Calculated properties

## ordered Mg<sub>0.5</sub>Cd<sub>0.5</sub>Te [P-4m2, #115], (001)-plane biaxial strain: +2.4%
AM05 results
volume: 34.8 Å³/atom

## Cu<sub>3</sub>O [P-31m, #162]
MACE-MPA-0 (machine-learned potential) results
volume: 11.1 Å³/atom

## NiAl<sub>2</sub> [P2<sub>1</sub>/m, #11]
EAM (force field) results
remark: doubtful: it relaxed to a cell whose proportions differ from the given one's by over 8%
volume: 14.9 Å³/atom

## ordered ZnS<sub>0.8</sub>Se<sub>0.2</sub> [R3m, #160]
SevenNet-l3i5 (machine-learned potential) results
volume: 20.9 Å³/atom

## orthorhombic Y2SeSTe [Imm2]
SevenNet-l3i5 (machine-learned potential) results
volume: 31.6 Å³/atom

## ordered Cs<sub>1.5</sub>Rb<sub>0.5</sub>S [P-4m2, #115]
r²SCAN results
volume: 43.9 Å³/atom

## LaFe<sub>2</sub>Ge [R-3m, #166]
PET-OMat-S (machine-learned potential) results
volume: 19.2 Å³/atom

## TiCu<sub>2</sub>Al [F-43m, #216]
r²SCAN results
volume: 13.5 Å³/atom
observed: TiCu2Al (Fm-3m): volume 13.66 Å³/atom (diffraction)

## Li<sub>2</sub>MgCdN<sub>2</sub> [R3m, #160]
optB88-vdW results
volume: 11.8 Å³/atom

## ScAl4Sb5 [I-4]
r²SCAN results
volume: 30.8 Å³/atom

## Y2S2Se [Immm]
r²SCAN results
volume: 27.7 Å³/atom

## Pd<sub>3</sub>Cu<sub>2</sub>Ge [Cmmm, #65]
MACE-MPA-0 (machine-learned potential) results
volume: 14.1 Å³/atom

## CsTaF<sub>3</sub> [Pm-3m, #221]
HISS results
volume: 16.4 Å³/atom

## InGa<sub>2</sub>BP<sub>4</sub> [R3m, #160]
LDA results
volume: 18.7 Å³/atom

## ZrSiC<sub>2</sub> [P6<sub>3</sub>mc, #186]
PET-OMat-S (machine-learned potential) results
volume: 13.6 Å³/atom

## CdSiPBi [I2<sub>1</sub>2<sub>1</sub>2<sub>1</sub>, #24]
AM05 results
volume: 26.4 Å³/atom

## NaRhO<sub>2</sub> [Fd-3m, #227]
r²SCAN results
volume: 10.7 Å³/atom
observed: NaRhO2 (R-3m): volume 10.75 Å³/atom (diffraction)

## InSbS<sub>3</sub> [Cmc2<sub>1</sub>, #36], uniaxial [010] strain of -2.4%
r2SCAN+D3(BJ) results
volume: 23.2 Å³/atom

## RuPtO<sub>4</sub> [Cmmm, #65], (001)-plane biaxial strain: -2.4%
MS1 results
volume: 10.4 Å³/atom

## Mg2CdZnO4 [P-4m2]
GGA-PBEsol results
volume: 12.8 Å³/atom

## CuBiOTe [P4/nmm, #129], uniaxial [100] strain of +0.75%
r²SCAN results
volume: 19.6 Å³/atom

## Y<sub>3</sub>PdZn<sub>2</sub> [P-3m1, #164]
HSE06 results
volume: 22.5 Å³/atom

## AuPd<sub>2</sub>Zn [I4/mmm, #139]
r²SCAN results
volume: 15.2 Å³/atom

## ordered InAs<sub>0.8</sub>Sb<sub>0.2</sub> [R3m, #160], P = 1.5 GPa
PET-OMAD-S (machine-learned potential) results
volume: 28.7 Å³/atom

## Ba4Pt [P2/m]
GAM results
volume: 56.6 Å³/atom

## Sc<sub>3</sub>CuAl<sub>3</sub>Ge<sub>2</sub> [P-62m, #189]
AM05 results
volume: 16.9 Å³/atom

## Cu2HOCl [P4mm]
r2SCAN+D3(BJ) results
volume: 12.7 Å³/atom

## Ti2GeO [R3m]
r²SCAN results
volume: 12.7 Å³/atom

## ordered Ga<sub>0.875</sub>Al<sub>0.125</sub>Sb [R3m, #160]
r²SCAN results
volume: 28.9 Å³/atom

## In2Si2O7 [C2/m]
PET-OMAD-S (machine-learned potential) results
volume: 12.0 Å³/atom
observed: volume 11.89 Å³/atom (300 K, diffraction)

## NaLi<sub>4</sub>NBr<sub>2</sub> [R-3m, #166]
MS-B86bl results
volume: 17.3 Å³/atom

## Li2KI3 [P-4m2], at 4 GPa
PET-OMAD-S (machine-learned potential) results
volume: 28.1 Å³/atom